Calculated properties

We ran r²SCAN+rVV10 on Al1 Na3 Te3 (Pnma) and found that its K0 is 24 GPa.

When Lu2Si3O3N4 (P-421m) is calculated with an estimate of Ce³⁺'s light (PBEsol ΔSCF and a learned potential's force constants, scaled to measurement), the est. Ce(III) 5d-to-4f transition energy in emission is 2.54 eV.

When Ge9 La15 O1 (P63mc) is calculated with DFT-r2SCAN, the elongation of the Wulff shape is 1, the flatness of the crystal's equilibrium form is 1.15, the percentage area of the main crystallographic form in the equilibrium habit is 28 %, the weighted surface energy of the Wulff shape is 0.89 J m⁻², the formation energy of a 5-nanometer particle is -0.834 eV/atom and the Wadell sphericity of the Wulff polyhedron is 0.97.

When Ti8Ir4PtAu3Zn2 (Amm2) is calculated with DFT-r2SCAN, the formation energy from the elements is -0.7 eV/atom.

We ran r²SCAN+rVV10 on B1 Cl12 Y5 Zr2 (P-1) and found that its formation energy from the elements is -2.2 eV/atom.

We ran DFT-r2SCAN on Al1 C2 N1 Si2 (Pmn21) and found that its formation energy from the elements is -0.7 eV/atom.

When Bi1 Th1 (P4/nmm) is calculated with optB86b-vdW, the magnetic moment is 0.0 Bohr magnetons per atom.

We ran DFT-r2SCAN on the (001) surface plane of Ga1 In1 O3 (Pnma) and found that its surface energy is 0.6 J m⁻².

We ran r²SCAN+rVV10 on Mo2 N3 (P63/mmc) and found that its atomic volume is 10 Å³ per atom.

When tungstia (P63) is calculated with DFT-r2SCAN, the crystallographic density Dx is 6.44 g/cm^3, the energy relative to competing phases is 11 meV per atom and the cohesive energy Ec is 6.43 eV/atom. In experiments on WO3 (P21/c), the density is 7.3 g/cm³ and the cohesive energy is 2439.8 kJ/mol, or 6.3217 eV per atom (enthalpy of atomisation at 298.15 K).

We ran r²SCAN+rVV10 on the (100) surface plane of Cd1 S4 Sc2 (Fd-3m) (remark: may be polar) and found that its surface energy is 0.9 J m⁻².

We ran r²SCAN+rVV10 on Ag_i in In1 Na1 S4 Se2 Sn2 (C2/m) (remark: may include the filling of a band) and found that its E_bind (single Ag interstitial) is -0.40 eV.